Calculated properties

* tetragonal CdSiN₂ (I4̄2d, tetragonal), biaxial ε∥ = -1.2%, (001) plane: DFT-PBEsol directional harmonic mean hole mass ⟨1/mh*⟩⁻¹ 0.989 m_e, strain energy 2.361 meV atom⁻¹, mean biaxial stress (tension positive) -2.656 GPa
* trigonal LaGaN₂ (P3₁21, trigonal), under uniaxial strain of -1.2% in the [0001] direction: TASK electron effective mass 1.29 m_e
* Pt2NiSi3 (R3m), -1% biaxial strain in the (11-20) plane: HISS DOS near EF (about ±0.2 eV) 0.266 states/eV per atom, strain energy 2.058 meV atom⁻¹, mean biaxial stress (tension positive) -2.018 GPa
* Ga2TaBiO8 (Cmmm), at 6 GPa: DFT-HSE06 calculated minimum direct band gap 1.909 eV
* tetragonal LiGaCl₄ (lithium tetrachlorogallate) (I4̄, tetragonal): WC elastic stiffness c33 11.49 GPa, elastic stiffness c44 5.95 GPa, isotropic Poisson ratio (VRH) 0.276, longitudinal wave speed cL in a polycrystal 2.131 km/s, transverse wave speed cT in a polycrystalline solid 1.186 km/s, elastic-constant Debye temperature TD 131.4 K
* B-tantalum pentoxide, uniaxially strained by -4.5% along [100], zero transverse strain: DFT-HSE06 calculated minimum direct band gap 5.117 eV, strain energy 27.44 meV atom⁻¹, uniaxial stress (+ tensile, − compressive) -16.10 GPa [expt.: unstrained Ta2O5 (Amm2): band gap = 4.0 eV (powder, diffuse reflectance)]
* rhombohedral Hf₂PtNiGe₂ (R3m, rhombohedral): DD-r²SCANH calculated minimum direct band gap 1.723 eV
* tetragonal BaRuPF (P4/nmm, tetragonal), under uniaxial strain of +1% in the [100] direction: PBEsol+DMFT long-time d-shell moment in the paramagnet (maximum over sites) 0.073 μ_B, highest instantaneous on-site magnetic moment of the d electrons 1.423 μ_B, mass enhancement factor 1.099
* monoclinic SrCaRh₂O₆ (C2/m, monoclinic): DFT-r2SCAN DOS near EF (about ±0.4 eV) 0.301 states/eV per atom, spin polarization near EF -63.11 %, G_VRH 83.33 GPa, VRH-averaged elastic modulus E 214.7 GPa, maximum site-projected spin moment 0.542 μ_B, isotropic Poisson ratio (VRH) 0.288
* PrCoC2 (Cc): DFT-HSE06 (remark: doubtful) calculated energy gap 0.27 eV
* B₂NSb, two-dimensional (2D) nanosheet, strained +2.25% along both in-plane axes: DFT-r2SCAN lowest optical-branch frequency at the BZ center (negative for an imaginary mode) 140.7 1/cm
* hexagonal LiSr₂AgP₂ (P6̄m2, hexagonal), lattice parameters set to LiBa₂AgP₂ values: DFT-r2SCAN G_VRH 25.94 GPa, VRH-averaged elastic modulus E 60.66 GPa, elastic stiffness c11 81.11 GPa, elastic stiffness c12 22.01 GPa, elastic stiffness c13 4.78 GPa
* trigonal Y₂S₂Te (P3̄m1, trigonal): DFT-HSE06 formation enthalpy -2.11 eV atom⁻¹
* rhombohedral CdAt₂ (R3̄m, rhombohedral): rVV10 elastic stiffness c13 12.43 GPa, elastic stiffness c33 27.20 GPa, elastic stiffness c44 5.79 GPa, isotropic Poisson ratio (VRH) 0.322
* tetragonal OsNi₁₂Ga₃ (P4/mmm, tetragonal): MACE-MPA-0 (machine-learned potential) volume per atom 11.5 Å^3/atom
* BaScB2O6 (R-3): SevenNet-0 (machine-learned potential) compression modulus 69 GPa
* MgTiS3 (C2/c), on the lattice of MgSiS3: DFT-r2SCAN calculated minimum direct band gap 1.553 eV
* monoclinic Sc₃GaAl₄N₈ (Cm, monoclinic): MACE-MPA-0+D3(BJ) (machine-learned potential) G_VRH 68.35 GPa, VRH-averaged elastic modulus E 180.0 GPa, isotropic Poisson ratio (VRH) 0.317, longitudinal wave speed cL in a polycrystal 8.284 km/s, transverse wave speed cT in a polycrystalline solid 4.288 km/s, elastic-constant Debye temperature TD 626.8 K
* trigonal Ti₆O (P3̄1m, trigonal), biaxial ε∥ = -2.4%, (112̄0) plane: PBEsol+DMFT long-time d-shell moment in the paramagnet (maximum over sites) 0.114 μ_B, highest instantaneous on-site magnetic moment of the d electrons 1.650 μ_B, mass enhancement factor 1.230
* CaAu5Si2 (Immm): DFT-HSE06 calculated energy gap 0.00 eV
* chalcopyrite copper aluminum ditelluride, under uniaxial strain of -0.75% in the [001] direction: DFT-PBEsol directional harmonic mean hole mass ⟨1/mh*⟩⁻¹ 0.239 m_e, strain energy 0.217 meV atom⁻¹, uniaxial stress (+ tensile, − compressive) -0.328 GPa
* orthorhombic V₂Ni₃Pd₃ (Fmmm, orthorhombic): DFT-r2SCAN formation enthalpy -0.15 eV atom⁻¹
* Ca2AlBiO6 (R3): HSE06+BSE Eb^exc of the direct-exciton ground state 0.594 eV, energy of the lowest optically active exciton 2.645 eV
* tetragonal ReNCl (P4/nmm, tetragonal): DFT-PBEsol magnetization M 0.13 μB/atom